{"formula": "CoNi7Si4", "sg": "P-3m1", "xc": "r²SCAN+rVV10", "mean atomic volume [A^3/atom]": 11}
{"formula": "rhombohedral Zn3InGaO6", "sg": "No. 160", "xc": "AM05", "mean atomic volume [A^3/atom]": 12}
{"formula": "CaMg2Bi2", "sg": "P-3m1", "case": "-1.5% uniaxial strain along [0001]", "xc": "DFT-PBEsol", "mean atomic volume [A^3/atom]": 29, "measured": "unstrained CaMg2Bi2 (P-3m1): volume = 29.76 Å³/atom (diffraction)"}
{"formula": "tetragonal SiO2", "sg": "No. 82", "xc": "non-SCC DFTB (tight binding)", "remark": "doubtful", "mean atomic volume [A^3/atom]": 15, "measured": "SiO2 (P3221): volume = 12.55 Å³/atom (diffraction)"}
{"formula": "rhombohedral InGaSb2", "sg": "No. 166", "xc": "DFT (r2SCAN)", "mean atomic volume [A^3/atom]": 26}
{"formula": "cubic NdTe", "sg": "No. 225", "xc": "PBE+U", "mean atomic volume [A^3/atom]": 32, "measured": "volume = 30.69 Å³/atom (diffraction)"}
{"formula": "monoclinic Pd2Se3S", "sg": "No. 7", "case": "at 3 GPa", "xc": "rev-vdW-DF2", "mean atomic volume [A^3/atom]": 19}
{"formula": "orthorhombic Ga2PAs", "sg": "No. 31", "case": "+2% biaxial strain in the (001) plane", "xc": "DFT-PBEsol", "mean atomic volume [A^3/atom]": 22}
{"formula": "TiNb", "sg": "Cmmm", "xc": "PET-OMat-S (machine-learned potential)", "mean atomic volume [A^3/atom]": 18}
{"formula": "orthorhombic GeS", "case": "+3.6% biaxial strain in the (100) plane", "xc": "r²SCAN+rVV10", "mean atomic volume [A^3/atom]": 22, "measured": "unstrained GeS (Pnma): volume = 20.48 Å³/atom (diffraction)"}
{"formula": "orthorhombic FeCoPtNi", "sg": "No. 47", "case": "+1.6% uniaxial strain along [001]", "xc": "EAM (force field)", "mean atomic volume [A^3/atom]": 12}
{"formula": "TiTaO4", "sg": "I-4m2", "case": "-1.5% uniaxial strain along [100]", "xc": "DFT-PBE", "mean atomic volume [A^3/atom]": 13}
{"formula": "cubic Laves phase HfV2", "xc": "PET-OMat-S (machine-learned potential)", "mean atomic volume [A^3/atom]": 16, "measured": "volume = 16.87 Å³/atom (diffraction)"}
{"formula": "orthorhombic GeSiCSn", "sg": "No. 25", "case": "at 20 GPa", "xc": "PET-OMat-S (machine-learned potential)", "mean atomic volume [A^3/atom]": 16}
{"formula": "Ge", "sg": "P43212", "xc": "PET-MAD-S 1.6 (machine-learned potential)", "mean atomic volume [A^3/atom]": 21, "measured": "volume = 20.45 Å³/atom (diffraction)"}
{"formula": "CsCl-type LiMg", "xc": "DFT (r2SCAN)", "mean atomic volume [A^3/atom]": 20}
{"formula": "tetragonal La3Si2", "sg": "No. 127", "case": "-1.6% biaxial strain in the (001) plane", "xc": "DFT (LDA)", "mean atomic volume [A^3/atom]": 26}
{"formula": "Nb5N6", "sg": "P63/mcm", "case": "-1% biaxial strain in the (11-20) plane", "xc": "PET-MAD-S 1.6 (machine-learned potential)", "mean atomic volume [A^3/atom]": 11, "measured": "unstrained Nb5N6 (P63/mcm): volume = 11.02 Å³/atom (diffraction)"}
{"formula": "sinoite (Si2N2O)", "case": "+1.2% uniaxial strain along [100]", "xc": "DFT (LDA)", "mean atomic volume [A^3/atom]": 12, "measured": "unstrained Si2N2O (Cmc21): volume = 11.76 Å³/atom (diffraction)"}
{"formula": "orthorhombic Pd2NiGa", "sg": "No. 25", "xc": "DFT-PBE", "mean atomic volume [A^3/atom]": 14}
{"formula": "rhombohedral C", "sg": "No. 166", "xc": "rev-vdW-DF2", "mean atomic volume [A^3/atom]": 9, "measured": "C (Fd-3m): volume = 5.67 Å³/atom (283 K, diffraction)"}
{"formula": "rhombohedral GeSc2Se2Te2", "sg": "No. 160", "case": "at 2 GPa", "xc": "DFT (LDA)", "mean atomic volume [A^3/atom]": 25}
{"formula": "cubic Li2InSn", "sg": "No. 225", "case": "at 4 GPa", "xc": "DFT-PBEsol", "mean atomic volume [A^3/atom]": 18}
{"formula": "orthorhombic LiInSeTe", "sg": "No. 24", "case": "+0.75% biaxial strain in the (001) plane", "xc": "DFT-PBE", "mean atomic volume [A^3/atom]": 31}
{"formula": "Mg2Zn3O5", "sg": "Cm", "case": "-2.4% biaxial strain in the (001) plane", "xc": "rigid-ion Morse (force field)", "mean atomic volume [A^3/atom]": 12}
{"formula": "Pb2SnTiO6", "sg": "Fm-3m", "xc": "DFT (LDA)", "mean atomic volume [A^3/atom]": 12}
{"formula": "theta-Al2O3", "sg": "No. 12", "case": "-1.6% biaxial strain in the (001) plane", "xc": "CHGNet 0.3.0 (machine-learned potential)", "mean atomic volume [A^3/atom]": 9, "measured": "unstrained Al2O3 (C2/m): volume = 9.37 Å³/atom (diffraction)"}
{"formula": "stannite-type Cu2HgSiTe4", "case": "+1.5% uniaxial strain along [110]", "xc": "DFT (r2SCAN)", "mean atomic volume [A^3/atom]": 28}
{"formula": "Zr3Al3C5", "sg": "P63/mmc", "case": "-1.5% uniaxial strain along [1-100]", "xc": "PET-OMat-S (machine-learned potential)", "mean atomic volume [A^3/atom]": 12}
{"formula": "RhTe2", "sg": "Pnnm", "case": "+0.5% uniaxial strain along [010]", "xc": "DFT-PBE", "mean atomic volume [A^3/atom]": 25, "measured": "unstrained RhTe2 (Pa-3): volume = 22.27 Å³/atom (diffraction)"}
{"formula": "rhombohedral Pb2SSe", "sg": "No. 166", "case": "at 2 GPa", "xc": "PBE+SOC", "mean atomic volume [A^3/atom]": 27}
{"formula": "GeSi2O6", "sg": "C2", "xc": "rigid-ion Morse (force field)", "mean atomic volume [A^3/atom]": 14}